Simulation summary

Crystal & Symmetry & System & measured & Theory & Result \\
\hline
miguelromeroite (Mn$_5$(HAsO$_4$)$_2$(AsO$_4$)$_2$·4H$_2$O) & - & (110) slab & - & r²SCAN+U & surface energy 0.6 J/m^2 \\
Ta$_{15}$CrC$_{16}$ & Im$\bar{3}$m, no. 229 & - & - & r²SCAN & magnetic moment per atom 0.0 Bohr magnetons per atom \\
Mg$_3$BiAs$_2$P & P3m1, no. 156 & NM calculation & - & r²SCAN+rVV10 & V/N 22 Å^3/atom \\
Ca$_2$LaYMg$_2$Ta$_2$O$_{12}$ & P1, no. 1 & start: HSE06 & - & G0W0 from HSE06 & min. E$_g$^dir (G0W0, HSE06 start) 7.06 eV; G0W0 offset of the lowest direct gap above the band gap (HSE06 starting point) 0.02 eV \\
K$_3$SrF$_5$ & P2$_1$/m, no. 11 & - & - & r²SCAN & V/N 18 Å^3/atom \\
CuO2 & Pnnm & - & CuO2 (Fmmm): volume 18.93 Å³/atom (diffraction) & r²SCAN+U & V/N 10 Å^3/atom \\
MgV2(BO3)2 & Pnnm & - & - & r²SCAN+U & ΔE$_f$ -2.6 eV/atom \\
LiYTeSe & R3m, no. 160 & - & - & r²SCAN+rVV10 & ΔE$_f$ -1.7 eV/atom \\